First-principles data

Calculations on Ba2 O6 Pb1 Zr1 (P4/mmm) with DFT (PBEsol) yield a m<sub>e</sub>* of 0.30 m_e.
Calculations on 4H-BaRuO<sub>3</sub> (+3% biaxial strain in the (0001) plane, other dimensions held) with DFT (PBEsol) yield an average nearest-neighbor distance of 2.183 Å, a min. O–1NN distance of 1.995 Å and a longest O bond length in the first coordination shell of 2.009 Å.
With PBE+U, we obtain for Fe1 Mn2 Na6 O6 (C2/c) a heat of formation of -1.63 eV atom⁻¹.
Calculations on a 2D sheet of Pt1 S1 Se1 (+0.8% biaxial strain in its plane) with DFT (PBEsol) yield a softest optical mode frequency at q = 0 (negative if unstable) of 207.0 cm^-1.
Calculations on C1 Ge3 Si2 (P3m1) (-1% biaxial strain in the (0001) plane) with DFT (PBE) yield a V/N of 18.6 Å3/atom.
With PET-OMAD-S (machine-learned potential), we obtain for ordered Sn<sub>0.5</sub>Ge<sub>0.25</sub>Si<sub>0.25</sub> (P3m1) an elastic stiffness coefficient c<sub>44</sub> of 23.89 GPa, a Poisson's ratio (Hill) of 0.284, an empirical Vickers hardness estimate of 4.027 GPa, a longitudinal sound speed in the polycrystalline material of 4.171 km s⁻¹, a speed of sound (shear waves, polycrystal) of 2.292 km s⁻¹ and a Debye characteristic temperature from elastic data of 251.6 K.
With HSE06@PBE, we obtain for Al1 In1 S3 (R32) a calculated smallest direct gap of 2.424 eV.
With DFT (PBE), we obtain for cubic antiperovskite Ca<sub>3</sub>SiO a V/N of 21.0 Å3/atom. As measured, Ca3SiO (Pnma) has a volume of 20.98 Å³/atom (diffraction).
Calculations on O4 Sr1 W1 (I4<sub>1</sub>/amd) with DFT (PBE) yield a ρ<sub>calc</sub> of 5.327 g/cm³, an average nearest-neighbor distance of 1.918 Å, a length of lattice vector a of 7.771 Å, a cell length c of 6.926 Å and an average of the 8 shortest interatomic distances from the Sr site of 2.652 Å. When O4 Sr1 W1 (scheelite, I41/a) is measured, the density is 6.354 g/cm³.
Calculations on Mo6TlTe8 (R-3) with vdW-DF-cx yield a V/N of 25.7 Å3/atom.
Calculations on a 2D sheet of Cl1 N1 Zr1 (-1.2% biaxial strain in its plane) with DFT (PBEsol) yield an E<sub>vac</sub> − E<sub>CBM</sub> of 4.48 eV.
Calculations on ScPb2PS6 (Fm-3m) with DFT (PBEsol) yield a V/N of 20.5 Å3/atom.